Computed values

Q: What does r2SCAN give for MnFe3Si4 [R3]?
A: The bulk modulus is 210 GPa.

Task: estimate the r2SCAN result for Ho14Si4As13 [P-3m1].
Answer: bulk modulus 84 GPa

Task: estimate the r2SCAN result for BaPdAs (barium palladium arsenide) [P63/mmc].
Answer: bulk modulus 65 GPa

Q: What does r2SCAN give for LiCu5Mg3Zn4Al4Se16 [P1]?
A: The bulk modulus is 61 GPa.

Q: What does r2SCAN give for Zr3In [Cmcm]?
A: The bulk modulus is 91 GPa.

Task: estimate the r2SCAN result for ZrMo2C2 [R-3m].
Answer: bulk modulus 262 GPa

Q: What does r2SCAN give for manganochromite (Cr2MnO4)?
A: The bulk modulus is 189 GPa.
Experiment gives it a bulk modulus of 212 GPa (powder, 300 K, synchrotron XRD in helium-loaded diamond-anvil cell).

Task: estimate the r2SCAN result for CaNi4Sn intermetallic [F-43m].
Answer: bulk modulus 132 GPa

Q: What does r2SCAN give for Zr5C4 (zirconium carbide) [C2/m]?
A: The bulk modulus is 184 GPa.

Task: estimate the r2SCAN+rVV10 result for O4PbSe [C2/c].
Answer: bulk modulus 80 GPa

Task: estimate the r2SCAN+rVV10 result for half-Heusler MgPdSb.
Answer: bulk modulus 94 GPa

Q: What does r2SCAN give for TaNb2O6 (tantalum niobium oxide) [P21/c]?
A: The bulk modulus is 201 GPa.